Calculated properties

NbVO5 [P4/nmm], +2% uniaxial strain along [001], other dimensions held by GGA-PBEsol → calculated Eg (direct) 1.668 eV
Al₇P₂As₂Sb₃ [R3m, #160] by vdW-DF → calculated Eg (direct) 0.614 eV
NiSiS [Pca2₁, #29] by r²SCAN → calculated Eg (direct) 0.848 eV
BaGeS₂O₈ [R-3m, #166] by GGA-PBEsol → calculated Eg (direct) 4.034 eV
SbTeBr [P3m1, #156] by DFT-LDA → calculated Eg (direct) 0.510 eV
AsSe [P21/c], at 4 GPa by HSE06+D3(BJ) → calculated Eg (direct) 1.652 eV
cesium tetrafluoroantimonate [C2, #5], at the lattice parameters of CsAsF₄ by DFT-LDA → calculated Eg (direct) 4.054 eV
C₄H₆N₄O₃S₂ [P-1, #2], under biaxial strain of -1% in the (100) plane by HSE06+D3(BJ) → calculated Eg (direct) 4.502 eV
Sr₈SnPbO₁₂ [R-3, #148], uniaxially strained by +2% along [11-20], zero transverse strain by AM05 → calculated Eg (direct) 2.337 eV
BaSrSTe [R3m, #160] by MS1 → calculated Eg (direct) 2.595 eV
fluorotribromomethane [Pnma, #62] by PBEsol0 → calculated Eg (direct) 5.406 eV
SrIn₂SnO₆ [R-3, #148], under biaxial strain of -0.5% in the (0001) plane by r²SCAN → calculated Eg (direct) 2.979 eV
BaSr₄SnS₆ [C2/m, #12] by GGA-PBEsol → calculated Eg (direct) 2.045 eV
Hf3S5Se [Cm] by HSE06+D3 → calculated Eg (direct) 1.911 eV, mh* (harmonic average over directions) 0.343 m₀; vs observed: Hf3S5Se (alloy, P-3m1): band gap 1.73 eV (300 K, optical absorption edge)
CsSbTe₂ [R3m, #160] by HSE → calculated Eg (direct) 1.661 eV
Sr₄PbS₅ [I4/mmm, #139] by HSE → calculated Eg (direct) 1.980 eV
stannite CZGeS [I-42m, #121], sheared by +4.5% between the [001] and [100] axes by HSE → calculated Eg (direct) 1.650 eV, median photon energy hν for optical transitions 6.354 eV; vs observed: unstrained Cu2ZnGeS4 (stannite, I-42m): band gap 2.25 eV (300 K, direct)
Sr₆Ca₆SnSi₅ [P-6, #174], (0001) biaxial strain, ε∥ = +1.5%, ε⊥ = 0 by PBE0 → calculated Eg (direct) 1.017 eV
Na₂Se₅ [C2/m, #12], sheared by +1.5% between the [001] and [010] axes by GW (G0W0 from HSE06) → calculated Eg (direct) 1.944 eV, median photon energy hν for optical transitions 3.812 eV
Rb2Au2SeS5 [C2], on the lattice of K2Au2SeS5 by TPSS → calculated Eg (direct) 2.116 eV
aluminum orthoniobate [P2₁2₁2, #18] by GW (G0W0 from r²SCAN) → calculated Eg (direct) 4.213 eV
Sc₂O₂Se [P-3m1, #164] by HSE → calculated Eg (direct) 2.900 eV, mh* (harmonic average over directions) 0.466 m₀
B4N3P [Amm2] by HSE03 → calculated Eg (direct) 1.202 eV
MgCdHg₂S₄ [P3m1, #156] by PBEsol0 → calculated Eg (direct) 1.649 eV
CBr₃F₃Ge [C2/m, #12], at p = 4 GPa by ωB97X → calculated Eg (direct) 9.554 eV
Si₂H₄O₂SSe [Pc, #7], at p = 2 GPa by DD-RSH-CAM → calculated Eg (direct) 5.657 eV
CsTlIn₂Cl₄ [P2/m, #10] by GGA-PBEsol → calculated Eg (direct) 2.159 eV
Au3TeO3F3 [R3] by CAM-B3LYP → calculated Eg (direct) 3.012 eV
orthorhombic zinc silicon nitride by v2-sregTM → calculated Eg (direct) 3.762 eV
MgGaF₅ [C2/c, #15], under biaxial strain of -2.4% in the (100) plane by HSE → calculated Eg (direct) 7.985 eV, mh* (harmonic average over directions) 3.473 m₀, E_strained − E_unstrained 10.13 meV atom⁻¹, half-trace of the in-plane stress tensor (compression negative) -5.602 GPa
KBa2BiO5 [Immm], -1.5% biaxial strain in the (010) plane by DD-RSH-CAM → calculated Eg (direct) 4.670 eV
HfPt₂S₂Se₄ [P-3m1, #164] by HSE06+D3(BJ) → calculated Eg (direct) 1.253 eV